β-gallium selenide (P6_3/mmc)
functional: r2SCAN+rVV10
exfoliation energy: 15.3 meV/Å²

Mg2CdS3 (Cmc2_1)
functional: r2SCAN+rVV10
volume: 23.2 Å³ per atom

Na2BeB2O5 (C2/c)
functional: DD-RSH-CAM
calculated excess of the least direct gap over the band gap by DD-RSH-CAM: 0.05 eV

Ca3Pd2 (R-3)
functional: DFT-PBEsol
net magnetic moment: 0.00 μB per atom

Na2AuSb (Cmcm)
functional: r2SCAN+rVV10
volume: 24.9 Å³ per atom
experiment: volume = 25.62 Å³/atom (diffraction)

Ag2MgSiS4 (Pmn2_1)
functional: DFT-r2SCAN
net magnetic moment: 0.00 μB per atom

UCoAl4 (P-62m)
functional: r2SCAN, from the Fermi surface
mean plasma frequency: 1.55 eV

ErAgSb2 (P4/nmm), (001) surface
functional: DFT-r2SCAN
remark: on the Er side of (001), nearest to Er
barrier to splitting adsorbed H2 in r2SCAN: 1.07 eV
barrier to splitting gaseous H2 in r2SCAN: 0.777 eV
energy of H2's fragments side by side in r2SCAN: 0.31 eV
transition-state energy for splitting H2 in r2SCAN: 0.78 eV

MgCoGe2O6 (C2/c)
functional: DFT-r2SCAN
formation energy: -1.94 eV per atom

Tm5Rh4Si10 (P4/mbm)
functional: DFT-r2SCAN
density: 7.80 g/cm³
energy above competing phases: 33 meV/atom
states at Fermi level: 0.37 per eV per atom

Ta3SiC2 (P6_3/mmc), (10-10) slab
functional: DFT-r2SCAN
surface energy: 1.74 J/m²

La2Pt4B (P2_1/m), (10-3) slab
functional: DFT-r2SCAN
surface energy: 1.04 J/m²